We ran r2SCAN on trigonal AlInPSb (space group P3m1) (ε_biax = -1.6% in the (10-10) plane) and found that its lattice constant c is 6.964 Å, its theoretical density is 4.579 g cm⁻³, its average nearest-neighbor distance ⟨dNN⟩ is 2.538 Å, its shortest Al–neighbor distance in the first coordination shell is 2.492 Å, its longest Al bond length in the first coordination shell is 2.630 Å and its εzz (z normal to the (10-10) plane) is 1.185 %.
When monoclinic SnZn2GeO6 (space group C2/m) (-2% [001] uniaxial strain) is calculated with r2SCAN, the energy difference ΔE with respect to the unstrained lattice is 4.100 meV/atom and the tension-positive uniaxial stress is -5.494 GPa.
When rhombohedral CoIr (space group R-3m) (ε_biax = -2.4% in the (11-20) plane) is calculated with SCAN, the net magnetization is 0.00 μB per atom.
We ran PBE on a 2D slab of NbWS3Se (uniaxial ΔL/L0 = -0.75% along the in-plane direction orthogonal to a shortest lattice vector) and found that its lateral strain ε_lat (in-plane) is 0.197 %.
We ran PBE on pyrite-type SnO2 (space group Pa-3) (at a pressure of 6 GPa) and found that its electron effective mass is 0.14 mₑ. As measured, SnO2 (rutile, P42/mnm) at ambient pressure has an electron mass of 0.24 m_e.
We ran PBE+U on monoclinic Fe4CdO7 (space group C2/c) and found that its formation energy is -1.61 eV atom⁻¹.
We ran PBE on rhombohedral BAlSb2 (space group R3m) (ε_biax = +0.5% in the (0001) plane) (remark: doubtful: the average over energy may be far from the value at the Fermi level itself, and can even change the other way) and found that its electronic DOS in a window of about ±0.2 eV centered on the Fermi energy is 0.041 states/eV per atom.
When rhombohedral Zn3Mg4O7 (space group R-3m) (+2.4% biaxial strain parallel to (0001), zero out-of-plane strain) is calculated with PBE, the harmonic mean of the directional hole effective masses is 1.345 mₑ, the energy difference ΔE with respect to the unstrained lattice is 12.85 meV/atom and the direction-averaged in-plane stress σip (positive for tension) is 8.261 GPa.
We ran LDA on cubic PdNi3Mn4 (space group Im-3m) (fixed Mn4Zn3Pd cell) and found that its electronic DOS in a window of about ±0.4 eV centered on the Fermi energy is 0.875 states/eV per atom and its maximum local spin moment is 3.260 μB.
We ran PBEsol on orthorhombic perovskite TiBaO3 and found that its softest optical mode frequency at q = 0 (negative if unstable) is -78.90 cm-1, its average high-frequency dielectric constant is 6.028 and its orientationally averaged refractive index in the long-wavelength limit is 2.455. In the lab, it shows a refractive index of 2.395 (orthorhombic, at 589 nm, least principal value). In the lab, TiBaO3 (tetragonal perovskite, P4mm) shows an electronic permittivity of 5.3 (single crystal, ellipsometry).
When a 2D slab of GaSe (uniaxial ΔL/L0 = +3% along the in-plane direction orthogonal to a shortest lattice vector) is calculated with HSE06@PBE, the IP is 6.23 eV.
When tetragonal TiZrSn2O4S2 (space group I4mm) is calculated with PBE, the V/N is 17.7 Å3/atom.